Simulation summary

CsAgCu₂S₂ in C2/m, No. 12 by r2SCAN meta-GGA → volume 28.7 Å³/atom
K3ZnAlO4 in I222 by r2SCAN meta-GGA → electronic permittivity by r2SCAN 2.54
Cs₂Pt₂Sn in Immm, No. 71 by GGA-PBE → volume 34.0 Å³/atom
Ce2ThO6 in P-3m1 by HSE06 hybrid DFT → calculated band gap 3.53 eV
Rb2ZnO2 in Ibam by r2SCAN meta-GGA → volume 18.8 Å³/atom; vs experiment: Rb2ZnO2 (P21/c): volume = 21.15 Å³/atom (diffraction)
Zr3Si5 on Si, 1/3 Ga in plane 1, doped to 2.5 × 10²⁰ cm⁻³ by GGA-PBE → work of separation 2.48 J/m²
TaV₂SbO₁₀ in P2₁/c, No. 14 by r²SCAN+rVV10 → volume 13.5 Å³/atom
Y₂Ni₂PbBi in P4̄m2, No. 115 by r2SCAN meta-GGA → net magnetic moment 0.00 μB/atom
BaNiP in Pnma, (001) surface, no spin by r2SCAN meta-GGA → surface energy 0.62 J/m2
La₂CuNbO₆ in P2₁/c, No. 14 by r2SCAN meta-GGA → formation energy -2.98 eV/atom
AuGa in Pnma, No. 62 by GGA-PBEsol → formation energy -0.25 eV/atom
Cu2HgSnS4 in I-42m by r2SCAN meta-GGA → volume 21.3 Å³/atom
Ba₂Ru₂HgAs₂ in P2₁/m, No. 11 by HSE06 hybrid DFT → calculated band gap 0.00 eV
Ti₂VB₂C₂ in R3m, No. 160, (101̄7) slab by RPBE → adsorption energy of Cl by RPBE -1.34 eV, adsorption energy of OH by RPBE -1.04 eV, adsorption energy of Cl less that of OH by RPBE -0.30 eV
BaCuN in C2/c, No. 15 by r²SCAN+rVV10 → net magnetic moment 0.00 μB/atom
AcCuSi in I4₁md, No. 109 by r2SCAN meta-GGA → calculated band gap 0.00 eV
Cu Σ5(100) twist grain boundary co-doped with B and Y by PBE → boundary energy -0.517 J/m², segregation energy -1.38 eV per solute, boundary expansion 1.19 Å
MgIrGe in Pnma, No. 62 by GGA-PBEsol → formation energy -0.49 eV/atom
Tl3IBr2 in P4/mmm by r²SCAN+rVV10 → density 7.62 g/cm³, energy above competing phases 9 meV/atom, cohesive energy 2.78 eV/atom
Li₂PtAs in F4̄3m, No. 216, (110) slab by r²SCAN+rVV10 → surface energy 0.81 J/m2
ZnTe:As (N_As = 10^16.7 cm⁻³, T_growth = 650 °C, anion share = 0.2) by HSE (33% exact exchange) defect energies in mass action (remark: an upper limit) → log10 of the compensating charge per cm³ 12
SrAl₂GeO₆ in P1̄, No. 2 by r2SCAN meta-GGA → density 4.46 g/cm³, energy above competing phases 22 meV/atom, cohesive energy 5.88 eV/atom
Au₂ZrCl₆ in C2/m, No. 12, (001) slab by r²SCAN+rVV10 → ionization energy 6.25 eV
BaLa₂O₂F₄ in P3̄m1, No. 164 by r²SCAN+rVV10 → formation energy -4.19 eV/atom
Si: silicon with 3 N added, in charge state −1, structure 81ddc7 by r2SCAN meta-GGA → energy from the start -0.79 eV
Rb₂SiS₃ in C2/m, No. 12 by DD-r²SCANH with spin-orbit coupling → calculated band gap 5.22 eV
GaAs doped to 10^19.6 cm⁻³ with beryllium, grown at 900 °C in 10^−1 bar of hydrogen with the anion chemical potential a fraction 0.62 of the way from the anion-poor to the anion-rich limit, and subsequently annealed at 725 °C by HSE (33% exact exchange) defect energies in mass action → log10 of the holes per cm³ 19.60, log10 of the solubility per cm³ 20.07, supersaturation -0.238 eV
Ca19CrS20 in P21 by r2SCAN meta-GGA → density 2.65 g/cm³, energy above competing phases 20 meV/atom, cohesive energy 4.92 eV/atom
YAgSi in Pnma, No. 62, (210) slab by RPBE → barrier to splitting gaseous NH3 in RPBE 0.13 eV, barrier to splitting adsorbed NH3 in RPBE 0.98 eV, transition-state energy for splitting NH3 in RPBE 0.13 eV, adsorption energy of whole NH3 in RPBE -0.86 eV, energy of NH3's fragments side by side in RPBE -0.30 eV
Si, doped with 10^19.55 cm⁻³ Ga, grown at 1200 °C by HSE (25% exact exchange in Si, 33% in Ge) → acceptor level 0.0513 eV
NaRu₂As₂ in I4/mmm, No. 139 by r²SCAN+rVV10 → density 7.06 g/cm³, cohesive energy 4.53 eV/atom, states at Fermi level 0.471 per eV per atom
DyCoAl₄Si₂ in P4/mmm, No. 123 by r2SCAN meta-GGA → formation energy -0.42 eV/atom